First-principles data

formula, space group, case, theory, remark, result, measured
TaSi3Ge4, P-43m, -, GFN1-xTB (tight binding), -, lowest optical phonon at the zone centre (negative if imaginary) 42.79 cm⁻¹, -
HfTi3O8, C2/m, +0.8% uniaxial strain along [001], GFN1-xTB (tight binding), doubtful, electron effective mass 1.31 electron masses, -
scandium indium aluminum nitride Sc2InAlN4, P4/mmm, -, PBE, -, theoretical smallest direct gap 0.908 eV, -
ZrTiWSi6, P2, +0.75% biaxial strain in the (001) plane, rev-vdW-DF2, -, density of states within about 0.2 eV of the Fermi level 0.259 states/eV per atom, -
titanium hafnium silicide TiHfSi, P63/mmc, -, PBEsol, without LO-TO splitting, highest zone-center phonon 349 cm⁻¹, -
WSSe, P-6m2, -, HSE06@PBE, -, theoretical band gap 1.30 eV, "WSSe (P3m1): optical gap 1.89 eV (film, 1 layer, 4 K, reflectance contrast and photoluminescence)"
Bi2Te2Se, -, sheet, revPBE, -, theoretical smallest direct gap 1.297 eV, -
WVSTe3, P3m1, -, rVV10, -, density 7.408 g/cm³; mean distance to the nearest neighbour 2.646 Å; lattice constant a 3.507 Å; lattice constant c 13.67 Å; mean distance from the V site to its 6 nearest neighbours 2.708 Å, -
GeC2O6, C2, -, PBEsol, doubtful: it includes the strain energy of another functional's geometry, formation energy -1.21 eV per atom, -
Fe2Co3Ni3, P4mm, -, SCAN, doubtful: it includes the strain energy of another functional's geometry, formation energy -0.10 eV per atom, -
SnSi4Ge5, I-4m2, -, PBEsol, -, volume 22.5 Å³ per atom, -
LaNiSi2, Cmcm, -, PBE, -, density of states within about 0.2 eV of the Fermi level 0.446 states/eV per atom, -
barium antimonide Ba2Sb, I4/mmm, shear strain of +3.6% between the [110] and [001] directions, PBEsol, -, density of states within about 0.2 eV of the Fermi level 0.607 states/eV per atom, -
cadmium mercury zinc telluride CdHg2Zn2Te5, Imm2, "under uniaxial strain of +2.25% in the [100] direction, other dimensions fixed", PET-OMAD-S+D3(BJ) (machine-learned potential), -, lowest optical phonon at the zone centre (negative if imaginary) 15.21 cm⁻¹, -
C15 Laves phase BaPd2, -, "(001) biaxial strain, ε = +2.4%", TPSS, doubtful, density of states within about 0.2 eV of the Fermi level 0.219 states/eV per atom, -
Hf3GeO8, P-43m, "(111) biaxial strain, ε = +1%", PBE, -, "energy relative to the unstrained cell 1.910 meV/atom; mean in-plane stress, positive in tension 3.029 GPa", -
W2Hf2SeSTe6, Pm, -, rev-vdW-DF2, -, mean distance from the Hf site to its 6 nearest neighbours 2.810 Å, -
rock-salt PbTe, Fm-3m, "under uniaxial strain of +1.5% in the [001] direction, other dimensions fixed", PBE, -, mean distance to the nearest neighbour 3.281 Å; shortest distance from Pb to its first shell of neighbours 3.281 Å; longest distance from Pb to its first shell of neighbours 3.331 Å, -
Ge13Si3, P3m1, -, PBEsol, -, volume 22.2 Å³ per atom, -
InGa3P2As2, Pmm2, "(001) biaxial strain, ε = +0.5%", PBE0@PBE, -, theoretical smallest direct gap 2.083 eV, -
strontium hafnium titanium oxide Sr2HfTiO6, I4/m, -, mBJ, doubtful, electron effective mass 1.08 electron masses, -
SiGe7, P3m1, -, LDA, -, formation energy 0.01 eV per atom, -
indium aluminum phosphide InAlP2, P-4m2, +2.4% axial strain in the [001] direction, LDA, -, volume 22.3 Å³ per atom, -
KSrZrNbO6, P4/nmm, -, LDA, doubtful: it includes the strain energy of another functional's geometry, energy relative to the F-43m order 27.73 meV/atom, -
ZnGeSi2P4, I-4, -, PET-OMat-S (machine-learned potential), -, formation energy -0.07 eV per atom, -
tantalum titanium silicide TaTi3Si4, Pmmm, -, PBE, -, volume 15.0 Å³ per atom, -
Eu4SrSe5, C2/m, -, PBE+U, -, lattice constant a 14.67 Å; lattice constant b 4.424 Å; lattice constant c 10.83 Å; β of the conventional cell 119.5 °, -
palladium chromium oxide PdCrO2, C2/m, "(001) biaxial strain, ε = +2%", TPSS, -, theoretical band gap 0.00 eV, "unstrained PdCrO2 (R-3m): band gap 0 eV (a metal, no gap)"
barium calcium oxide BaCa3O4, C2/m, -, PBE, -, theoretical smallest direct gap 3.143 eV, -
CuAu-I-type Ga2AsSb, -, -, HSE06, -, theoretical band gap 0.18 eV, "GaAs0.5Sb0.5 (alloy, F-43m): band gap 0.81 eV"
LiScAs2O7, C2, -, PBE, -, theoretical smallest direct gap 3.553 eV, -
LiBaGaF6, P-31c, +1% uniaxial strain along [0001], PBE, -, mean transverse strain -0.327 %, -